First-principles data

| Compound | Space group | System | observed | Functional | Remark | Result |
|---|---|---|---|---|---|---|
| Pb2MgS2Se | P3m1, No. 156 | - | - | HSEsol | - | calculated VBM–CBM gap 0.81 eV |
| Pb2HfRuO6 | P4/mmm | - | - | GGA-PBEsol | doubtful | mean atomic volume 13.0 Å³/atom |
| TaWC2 | P4/mmm, No. 123 | +3.6% isotropic strain within the (100) plane | - | r²SCAN | - | lattice constant c 4.591 angstrom; mass density 14.28 g/cm³; average nearest-neighbor distance 2.221 angstrom; shortest C–neighbor distance in the first coordination shell 2.221 angstrom; longest C bond length in the first coordination shell 2.295 angstrom; strain perpendicular to the (100) plane -2.275 % |
| ordered Sc0.25Ga0.25Al0.5N | Pm, No. 6 | +0.8% isotropic strain within the (001) plane | - | DFT-LDA | - | calculated minimum direct band gap 3.261 eV |
| TaWS2Se2 | P-6m2 | +1.6% uniaxial strain along [11-20], other dimensions held | - | PBE+D3(BJ) | - | electronic density of states near the Fermi level (within about 0.2 eV) 0.432 states/eV per atom |
| ScCu2GaO4 | P-3m1 | at 12 GPa | - | r²SCAN | doubtful | hole eff. mass (directional harmonic avg.) 0.932 m₀ |
| Pb2Ge3Si7 | Cm | - | - | GGA-PBEsol | - | electronic density of states near the Fermi level (within about 0.4 eV) 0.239 states/eV per atom |
| Cd2GaTaAs4 | Pmm2, No. 25 | - | - | r²SCAN | - | Debye temperature derived from elastic moduli 194.0 K |
| In7P4As3 | R3m | - | - | LAK | - | calculated VBM–CBM gap 0.80 eV |
| SnSi6C7 | R3m, No. 160 | - | - | GFN1-xTB (tight binding) | - | hole eff. mass (directional harmonic avg.) 1.683 m₀ |
| CaZn2Sb2 | P-3m1, No. 164 | under biaxial strain of +3% in the (0001) plane, other dimensions fixed | - | DFT-LDA | - | electronic density of states near the Fermi level (within about 0.2 eV) 0.078 states/eV per atom; strain-induced change in total energy 17.14 meV atom⁻¹; mean biaxial stress (tension positive) 3.699 GPa |
| ordered Hf0.5Zr0.5SSe | - | sheet, -1.5% in-plane biaxial strain | - | GGA-PBE | - | IP 5.74 eV |
| CdCoO2 | R-3m, No. 166 | -3.6% isotropic strain within the (11-20) plane | - | GGA-PBEsol | - | total magnetic moment per atom 0.76 Bohr magnetons per atom |
| Na2SnPbI6 | P4/mmm, No. 123 | at a pressure of 1.5 GPa | - | GGA-PBEsol | - | mean atomic volume 43.5 Å³/atom |
| Ga3AlN4 | P-43m | +0.5% uniaxial strain along [111] | - | GGA-PBE | - | εs 10.3 |
| ordered Ga0.5Al0.5Sb0.25As0.75 | P-4m2, No. 115 | - | - | GGA-PBEsol | doubtful | direction-averaged optical dielectric constant 13.60; static refractive index n(0) averaged over directions 3.688 |
| PbSiCSn | P3m1, No. 156 | at a pressure of 1.5 GPa | - | rev-vdW-DF2 | - | electronic density of states near the Fermi level (within about 0.4 eV) 0.341 states/eV per atom |
| Sn6C | P-31c, No. 163 | - | - | rev-vdW-DF2 | doubtful | electronic density of states near the Fermi level (within about 0.4 eV) 0.518 states/eV per atom |
| Ti3Nb2CN4 | R3m, No. 160 | -2% uniaxial deformation along [0001] | - | PET-OMAD-S (machine-learned potential) | - | strain-induced change in total energy 3.610 meV atom⁻¹; uniaxial stress (tension positive) -5.687 GPa |
| Ti2NbVO8 | Pmmm | - | - | GGA-PBEsol | - | total magnetic moment per atom 0.13 Bohr magnetons per atom |
| tin(IV) oxide (SnO2) | I4/m, No. 87 | +1.6% uniaxial deformation along [001] | unstrained SnO2 (cassiterite, P42/mnm): density = 7 g/cm³ (synthetic) | GGA-PBE | - | length of lattice vector a 10.76 angstrom; lattice constant c 3.285 angstrom; mass density 5.266 g/cm³; average nearest-neighbor distance 2.085 angstrom; shortest Sn–neighbor distance in the first coordination shell 2.068 angstrom; longest Sn bond length in the first coordination shell 2.130 angstrom |
| YSc2Al3N6 | C2/m, No. 12 | - | - | PET-OMAD-S (machine-learned potential) | - | ΔHf -1.53 eV per atom |
| Cu3In2GaSe6 | P-4m2, No. 115 | +0.5% isotropic strain within the (001) plane | - | PBE0 | - | calculated VBM–CBM gap 1.40 eV |
| Fe3Ge | Pm-3m | -1.5% uniaxial strain along [110], other dimensions held | unstrained Fe3Ge (Pm-3m): ordered moment = 2.2 μB (for Fe, by magnetisation measurements) | GGA-PBEsol | - | electronic density of states near the Fermi level (within about 0.2 eV) 0.768 states/eV per atom; Fermi velocity averaged over the Fermi surface 2.354 10⁵ m/s; spin polarisation of the electronic states near the Fermi level -60.96 %; maximum site-projected spin moment 2.091 Bohr magnetons; strain-induced change in total energy 3.141 meV atom⁻¹; uniaxial stress (tension positive) -5.476 GPa |